{"compound": "trigonal Ta₃HfC₂N₂", "space_group": "P3m1", "method": "DFT-PBE", "density of states within about 0.2 eV of the Fermi energy [states/eV per atom]": 0.442}
{"compound": "rhombohedral ordered Sn₀.₂₅Si₀.₂₅Ge₀.₅", "space_group": "R3̄m", "system": "ε_biax = +1.5% in the (0001) plane", "method": "AM05", "density of states within about 0.2 eV of the Fermi energy [states/eV per atom]": 0.168}
{"compound": "B2 AlIr", "space_group": "Pm3̄m", "system": "at 4 GPa", "method": "DFT (LDA)", "remark": "doubtful", "density of states within about 0.2 eV of the Fermi energy [states/eV per atom]": 0.250}
{"compound": "1T-tantalum(IV) selenide", "system": "ε_biax = -1% in the (0001) plane", "method": "optB88-vdW", "density of states within about 0.2 eV of the Fermi energy [states/eV per atom]": 0.555, "Fermi velocity averaged over the Fermi surface [10⁵ m/s]": 4.861, "E_strained − E_unstrained [meV per atom]": 1.791, "average in-plane stress (σ_xx + σ_yy)/2 (tensile > 0) [GPa]": -1.467}
{"compound": "rhombohedral scandium(I) chloride", "space_group": "R3̄m", "method": "DFT (LDA)", "density of states within about 0.2 eV of the Fermi energy [states/eV per atom]": 1.759, "Fermi velocity averaged over the Fermi surface [10⁵ m/s]": 0.910}
{"compound": "monoclinic MoRu₂", "space_group": "C2/c", "method": "DFT-r2SCAN", "density of states within about 0.2 eV of the Fermi energy [states/eV per atom]": 0.816}
{"compound": "LaAgSb2", "space_group": "P4/nmm", "system": "-2.4% biaxial strain in the (100) plane", "method": "DFT-r2SCAN", "remark": "doubtful", "density of states within about 0.2 eV of the Fermi energy [states/eV per atom]": 0.235, "E_strained − E_unstrained [meV per atom]": 11.84}
{"compound": "rhombohedral ordered Ta₀.₅Nb₀.₅C", "space_group": "R3̄m", "system": "ε_biax = +3.6% in the (0001) plane", "method": "MS2", "density of states within about 0.2 eV of the Fermi energy [states/eV per atom]": 0.362, "Fermi velocity averaged over the Fermi surface [10⁵ m/s]": 7.246}
{"compound": "cubic Nb₃Mg", "space_group": "Pm3̄n", "system": "ε_biax = -1% in the (001) plane", "method": "DFT-PBEsol", "density of states within about 0.2 eV of the Fermi energy [states/eV per atom]": 1.394, "E_strained − E_unstrained [meV per atom]": 0.494, "average in-plane stress (σ_xx + σ_yy)/2 (tensile > 0) [GPa]": -0.746}
{"compound": "zeta′-SnAu₅", "system": "+2% axial strain along [112̄0] at fixed cross-section", "method": "DFT-PBE", "density of states within about 0.2 eV of the Fermi energy [states/eV per atom]": 0.296, "E_strained − E_unstrained [meV per atom]": 2.989, "uniaxial tensile stress (negative in compression) [GPa]": 2.523}
{"compound": "orthorhombic TaTi₂HfSi₄", "space_group": "Pmmm", "system": "at 16 GPa", "method": "DFT-PBEsol", "density of states within about 0.2 eV of the Fermi energy [states/eV per atom]": 0.476}
{"compound": "monoclinic Al₃WN₄", "space_group": "P2/m", "method": "rSCAN", "density of states within about 0.2 eV of the Fermi energy [states/eV per atom]": 0.257}
{"compound": "PbGeCSe", "space_group": "P3m1", "method": "r2SCAN+rVV10", "density of states within about 0.2 eV of the Fermi energy [states/eV per atom]": 0.335, "Fermi velocity averaged over the Fermi surface [10⁵ m/s]": 8.267}
{"compound": "orthorhombic RbB₂C₆", "space_group": "Amm2", "method": "PW91", "density of states within about 0.2 eV of the Fermi energy [states/eV per atom]": 0.231}
{"compound": "monoclinic BiSbTe₄", "space_group": "C2/m", "method": "DFT-PBEsol", "density of states within about 0.2 eV of the Fermi energy [states/eV per atom]": 0.554}
{"compound": "orthorhombic Sn₄NbSc", "space_group": "F222", "method": "DFT-PBE", "density of states within about 0.2 eV of the Fermi energy [states/eV per atom]": 0.435}
{"compound": "Al", "space_group": "Fm-3m", "method": "DFT-PBEsol", "density of states within about 0.2 eV of the Fermi energy [states/eV per atom]": 0.408, "Fermi velocity averaged over the Fermi surface [10⁵ m/s]": 14.43, "G_Hill [GPa]": 33.81, "polycrystalline Young's modulus (Hill) [GPa]": 89.31, "c11 [GPa]": 121.0, "c12 [GPa]": 63.97, "experiment": "shear modulus = 25 GPa (approximate), Young's modulus = 70 GPa (thin rod), C11 = 106.8 GPa (single crystal, 300 K), C12 = 61 GPa (fcc, single crystal)"}
{"compound": "trigonal AlIn₂Sb₃", "space_group": "P3̄m1", "method": "DFT-r2SCAN", "density of states within about 0.2 eV of the Fermi energy [states/eV per atom]": 0.558}
{"compound": "tetragonal Ni₅PtFeMn", "space_group": "P4/mmm", "method": "DFT-PBE", "density of states within about 0.2 eV of the Fermi energy [states/eV per atom]": 0.747, "spin polarisation in the vicinity of the Fermi level [%]": -33.80, "max. atomic spin moment m_s [μB]": 3.235}
{"compound": "tetragonal barium iron tantalate", "space_group": "P4/mmm", "method": "DFT-PBEsol", "remark": "not the ground state", "density of states within about 0.2 eV of the Fermi energy [states/eV per atom]": 0.246, "spin polarisation in the vicinity of the Fermi level [%]": -51.35, "max. atomic spin moment m_s [μB]": 3.354}
{"compound": "tetragonal In₂Mn₃Re₃C₂", "space_group": "P4mm", "method": "DFT-PBEsol", "remark": "not the ground state", "density of states within about 0.2 eV of the Fermi energy [states/eV per atom]": 0.954, "spin polarisation in the vicinity of the Fermi level [%]": 2.55, "max. atomic spin moment m_s [μB]": 1.962}
{"compound": "rhombohedral CoFe", "space_group": "R3̄m", "method": "DFT-PBEsol", "remark": "doubtful", "density of states within about 0.2 eV of the Fermi energy [states/eV per atom]": 1.115, "spin polarisation in the vicinity of the Fermi level [%]": -54.35}
{"compound": "orthorhombic VHf₃CN₃", "space_group": "Amm2", "method": "DFT-PBE", "density of states within about 0.2 eV of the Fermi energy [states/eV per atom]": 0.363, "spin polarisation in the vicinity of the Fermi level [%]": 11.87, "max. atomic spin moment m_s [μB]": 0.950}
{"compound": "tetragonal niobium(IV) oxide", "space_group": "I4₁/amd", "system": "uniaxial [001] strain of +3%", "method": "TPSS", "density of states within about 0.2 eV of the Fermi energy [states/eV per atom]": 0.252}